| Formula | Space group | System | experiment | Functional | Result |
|---|---|---|---|---|---|
| Ac3 Se4(110) | I-43d, cubic | - | - | r2SCAN | surface formation energy 0.66 J/m^2 |
| Cu5 Y3 | Pnma, orthorhombic | - | - | r2SCAN | density 6.48 g cm⁻³; formation energy ΔEcp relative to the most competing phases 17 meV atom⁻¹; E_coh 4.21 eV/atom; density of states at the Fermi energy 0.62 per eV per atom |
| Al5 Bi3 O12(100) | Ia-3d, cubic | - | - | r2SCAN | surface formation energy 1.21 J/m^2 |
| Fe1 Ge1 Ni1 | F-43m, cubic | - | - | r2SCAN | density 7.31 g cm⁻³; formation energy ΔEcp relative to the most competing phases 101 meV atom⁻¹; E_coh 4.48 eV/atom; density of states at the Fermi energy 0.35 per eV per atom |
| Ag1 Au3 Pt2(130) | Cmcm, orthorhombic | - | - | r²SCAN+rVV10 | work function Φ 5.34 eV |
| Ba2 O5 W1 | Pnma, orthorhombic | - | band gap = 3.9 eV (powder, UV-vis diffuse reflectance) | r2SCAN | calculated Eg (direct) 3.32 eV |
| Bi3 Cd2 Sr2 | C2/m, monoclinic | - | - | r²SCAN+rVV10 | shear modulus 20 GPa; elastic modulus 50 GPa |
| O5 V2 | C2/m, monoclinic | - | O5 V2 (Pmmn): bulk modulus = 50 GPa | r²SCAN+rVV10 | bulk modulus B 59 GPa |
| Hg1 Se1 Ta4 | Pmma, orthorhombic | - | - | r²SCAN+rVV10 | shear modulus 56 GPa; elastic modulus 146 GPa |
| PaMnGe | Pnma | - | - | r2SCAN | shear modulus 59 GPa; elastic modulus 148 GPa |
| F4 Ge1 O2 Sn1 | C2/m, monoclinic | - | - | HSE06 | calculated energy gap 4.70 eV |
| N6 Re3 Zn1(11-25) | P63/mcm, hexagonal | - | - | PBEsol | surface formation energy 1.40 J/m^2 |
| In1 Li1 Mg3 O5 | Cm, monoclinic | - | - | r²SCAN+rVV10 | V/N 9.8 Å3/atom |
| TaW3B4 | Pm | (210) surface | - | PBEsol | surface formation energy 2.76 J/m^2 |
| Cr3Ru2CdGe | P4/nmm | - | - | r2SCAN | density 8.68 g cm⁻³; formation energy ΔEcp relative to the most competing phases 217 meV atom⁻¹; E_coh 3.96 eV/atom; density of states at the Fermi energy 0.62 per eV per atom |
| As2 Rh2 Tl1 | I4/mmm, tetragonal | - | - | r2SCAN | bulk modulus B 59 GPa |
| MgGeTeO6 | P-31c | (11-20) surface | - | HSE06, as a correction to r²SCAN+rVV10 | ionisation energy calculated with HSE06 9.70 eV; E_vac − EC (HSE06) 4.94 eV |
| Ga1 Hf1 Se3 | R3m, rhombohedral | - | - | r²SCAN+rVV10 | shear modulus 23 GPa; elastic modulus 58 GPa |
| Br6 Ca1 Cs2 Sr1 | P21/c, monoclinic | - | - | r2SCAN | density 3.72 g cm⁻³; formation energy ΔEcp relative to the most competing phases 1 meV atom⁻¹; E_coh 3.59 eV/atom |
| Cu1 Ga1 Ge2 P4 | I-4, tetragonal | - | - | r²SCAN+rVV10 | V/N 19.2 Å3/atom |
| CsDySe2 | R-3m | - | - | the study of doping limits (r²SCAN+rVV10, against HSE06's band edges) | p-type Fermi-level pinning energy above the valence-band maximum -0.54 eV; n-type dopability limit below the conduction-band minimum (CBM) -1.08 eV; larger of the n-type and p-type doping limits -0.54 eV |
| Ga1 Ir1 | P213, cubic | - | - | r2SCAN | density 15.14 g cm⁻³; formation energy ΔEcp relative to the most competing phases 17 meV atom⁻¹; E_coh 5.38 eV/atom |
| Al1 Be1 O4 Rh1 | Pnma, orthorhombic | - | - | HSE06 | ΔEf -2.30 eV/atom |
| Ir1 S1 Si1 | P21/c, monoclinic | - | - | r²SCAN+rVV10 | density 8.95 g cm⁻³; formation energy ΔEcp relative to the most competing phases 73 meV atom⁻¹; E_coh 5.81 eV/atom |
| CaCeAlSiO6 | R3 | - | - | r²SCAN+U | density 5.51 g cm⁻³; formation energy ΔEcp relative to the most competing phases 89 meV atom⁻¹ |
| Cd2 Cl6 Ru1 | R-3, rhombohedral | H interstitial | - | r²SCAN+rVV10, against HSE06's band edges | depth of the defect's deepest level from the nearer band edge 1.38 eV; donor ionization energy ΔED from the conduction band edge 2.24 eV; EA − EV 1.75 eV; formation energy of H_i⁺ at the VBM 1.06 eV |
| Li2PbW3O12 | C2/c | - | - | r²SCAN+U | bulk modulus B 61 GPa |
| Rb2 S8 Sn2 Zn3 | C2, monoclinic | - | - | HSE06 | calculated energy gap 2.58 eV |
| Cu1 K2 P1 | Cmcm, orthorhombic | - | - | r²SCAN+rVV10 | V/N 25.4 Å3/atom |
| Ta2O5 | Cmmm | - | Ta2O5 (Pmmm): volume = 12.73 Å³/atom (diffraction) | r²SCAN+rVV10 | V/N 16.2 Å3/atom |
| Ag3 Sb1 Se4 | I-42m, tetragonal | neutral Ag vacancy, Ag-rich conditions | - | r²SCAN+rVV10 | E_form 0.58 eV |
| Ac1 O8 Tl1 W2(112) | I-4, tetragonal | - | - | r2SCAN | surface formation energy 0.43 J/m^2 |